Q: What does LDA give for Ge4SSe2Te (Pm)?
A: The V/N is 22 Å³ per atom.

Q: What does MACE-MPA-0 (machine-learned potential) give for Ni3CuFeY (P-6m2)?
A: The V/N is 14 Å³ per atom.

Task: estimate the LDA result for WSiGe (Cmmm) (superlattice period 1 + 1).
Answer: V/N 14 Å³ per atom

Q: What does PBEsol give for Ta2Nb2CN2 (Pmm2) (2 + 2 superlattice)?
A: The V/N is 12 Å³ per atom.

Task: estimate the SevenNet-l3i5 (machine-learned potential) result for InAlGa2O6 (Pm) (superlattice period 2 + 2).
Answer: V/N 11 Å³ per atom

Task: estimate the r²SCAN result for SrSe2 (I4/mmm).
Answer: V/N 31 Å³ per atom

Task: estimate the PET-MAD-S 1.6 (machine-learned potential) result for NaBaLi4Si2 (P21/m) (superlattice period 2 + 2) (remark: doubtful: it relaxed to a cell whose proportions differ from the given one's by over 8%).
Answer: V/N 23 Å³ per atom

Task: estimate the PBEsol result for PbZrO3 (P4mm).
Answer: V/N 14 Å³ per atom
In the lab, PbZrO3 (Pbam) shows a volume of 14.25 Å³/atom (300 K, diffraction).